Calculated properties

crystal  space group  system  theory  magnetic moment per atom [Bohr magnetons per atom]  experimental value
cubic BaFeO3  No. 221  -  PW91  0.71  saturation moment per atom 0.7 μB (cubic perovskite, powder, in a saturating field, magnetisation)
V3Ag3B  Fd-3m  -  PBE  0.00  -
L21 MnPd2Sb  -  -0.8% uniaxial strain along [001]  PBEsol  1.06  unstrained MnPd2Sb (Fm-3m): saturation moment per atom 1.1 μB (powder)
rhombohedral Mo1 N2 V1  No. 166  on the lattice of ZrMoN2  PBEsol  0.35  -